First-principles data

Calculations on Rb3NbO8 in I-42m with HSE06@PBE yield a calculated direct gap E_g,dir of 5.320 eV.
With DFT-PBEsol, we obtain for B1 strontium selenide (at 2 GPa) a calculated direct gap E_g,dir of 2.529 eV. Experiment gives SrSe (Fm-3m) at ambient pressure a smallest direct gap of 4.47 eV (single crystal, optical spectra).